## Ba2LaFeO6 (space group Fm-3m), on the lattice of Ba2ScFeO6
LC-ωPBE results
remark: without LO-TO splitting
highest zone-center phonon frequency: 941 cm-1

## B1 ZnO, +0.5% uniaxial strain along [001]
DFT (LDA) results
remark: without LO-TO splitting
highest zone-center phonon frequency: 252 cm-1
observed: unstrained ZnO (P63mc): highest zone-centre phonon 551.7 cm⁻¹ (single crystal, 10 K, inelastic neutron scattering)

## BaMgAu2Al2 (space group P-3m1)
DFT-r2SCAN results
remark: without LO-TO splitting
highest zone-center phonon frequency: 296 cm-1

## Ag2CaSnCl6 (space group R3)
PBE0 results
remark: without LO-TO splitting
highest zone-center phonon frequency: 229 cm-1

## TiPtSi (space group F-43m), at 8 GPa
DFT-r2SCAN results
remark: without LO-TO splitting
highest zone-center phonon frequency: 318 cm-1

## In2Ga2S5Se (space group C2), -4.5% uniaxial strain along [100], other dimensions held
DFT-r2SCAN results
remark: without LO-TO splitting
highest zone-center phonon frequency: 382 cm-1

## Sb4AlNAs4 (space group I-4)
DFT-HSE06 results
remark: without LO-TO splitting
highest zone-center phonon frequency: 411 cm-1

## Na2K2SSe (space group P4mm)
PET-OMat-S (machine-learned potential) results
remark: without LO-TO splitting
highest zone-center phonon frequency: 231 cm-1

## CaCu2Zn2B (space group P4/mmm)
DFT-PBEsol results
remark: doubtful: two programs disagree under PBEsol; without LO-TO splitting
highest zone-center phonon frequency: 580 cm-1

## In5BAs2Sb4 (space group P3m1)
DFT-PBEsol results
remark: without LO-TO splitting
highest zone-center phonon frequency: 584 cm-1

## ordered Mg0.6Zn0.4O (space group C2/m), -1.5% biaxial strain in the (010) plane
rigid-ion Morse (force field) results
remark: without LO-TO splitting
highest zone-center phonon frequency: 687 cm-1

## La3As2Sb (space group P-3m1)
DFT-r2SCAN results
remark: without LO-TO splitting
highest zone-center phonon frequency: 181 cm-1

## CrTiSi3C5 (space group P3m1), +0.5% biaxial strain in the (0001) plane
DFT-r2SCAN results
remark: without LO-TO splitting
highest zone-center phonon frequency: 825 cm-1

## tetragonal WO3 (space group P4/ncc), +3% uniaxial strain along [110], other dimensions held
PET-OMAD-S (machine-learned potential) results
remark: without LO-TO splitting
highest zone-center phonon frequency: 1039 cm-1

## hcp Co (space group P63/mmc), -1% uniaxial strain along [1-100]
EAM (force field) results
remark: without LO-TO splitting
highest zone-center phonon frequency: 360 cm-1

## PbHgS2 (space group Pmc21)
PET-OMat-S (machine-learned potential) results
remark: without LO-TO splitting
highest zone-center phonon frequency: 275 cm-1

## LiYRhAs (space group F-43m)
PET-MAD-S 1.6 (machine-learned potential) results
remark: without LO-TO splitting
highest zone-center phonon frequency: 314 cm-1

## BeCd2Te3 (space group P3m1)
DFT-r2SCAN results
remark: without LO-TO splitting
highest zone-center phonon frequency: 472 cm-1

## LaCo3Pd2 (space group Cmmm), -1% uniaxial strain along [010]
MACE-MPA-0 (machine-learned potential) results
remark: without LO-TO splitting
highest zone-center phonon frequency: 237 cm-1

## MgInBr2Cl (space group P4/mmm), +3% uniaxial strain along [110], other dimensions held
DFT-HSE06 results
remark: without LO-TO splitting
highest zone-center phonon frequency: 303 cm-1

## V2TiSiC4 (space group P3m1), +1.5% uniaxial strain along [0001]
DFT-HSE06 results
remark: without LO-TO splitting
highest zone-center phonon frequency: 754 cm-1

## FePd (space group I41/amd), +1% biaxial strain in the (001) plane, other dimensions held
PET-OMat-S (machine-learned potential) results
remark: without LO-TO splitting
highest zone-center phonon frequency: 210 cm-1

## LaTiAs (space group P4/nmm)
DFT-HSE06 results
remark: without LO-TO splitting
highest zone-center phonon frequency: 292 cm-1

## Y3Sb2S (space group P-3m1)
MACE-MPA-0 (machine-learned potential) results
remark: without LO-TO splitting
highest zone-center phonon frequency: 207 cm-1

## Y2AsN (space group P4/mmm), at 2.5 GPa
WC results
remark: without LO-TO splitting
highest zone-center phonon frequency: 304 cm-1

## AuCoTe2 (space group P63/mmc)
DFT-HSE06 results
remark: without LO-TO splitting
highest zone-center phonon frequency: 285 cm-1

## Lu3HfPd4 (space group Cm), +0.8% uniaxial strain along [001]
DFT-r2SCAN results
remark: without LO-TO splitting
highest zone-center phonon frequency: 161 cm-1

## Mg4SnTe5 (space group Immm)
DFT-PBEsol results
remark: without LO-TO splitting
highest zone-center phonon frequency: 232 cm-1

## CaGa2As2O7 (space group R32)
DFT-PBEsol results
remark: without LO-TO splitting
highest zone-center phonon frequency: 923 cm-1

## AgIr7 (space group P4/mmm), -1.5% biaxial strain in the (110) plane, other dimensions held
DFT-r2SCAN results
remark: without LO-TO splitting
highest zone-center phonon frequency: 219 cm-1

## HfFeIrIn (space group F-43m), -2.4% biaxial strain in the (110) plane
DFT-r2SCAN results
remark: without LO-TO splitting
highest zone-center phonon frequency: 246 cm-1

## ordered Ta0.5Nb0.5Pd (space group P4/mmm)
DFT-HSE06 results
remark: without LO-TO splitting
highest zone-center phonon frequency: 225 cm-1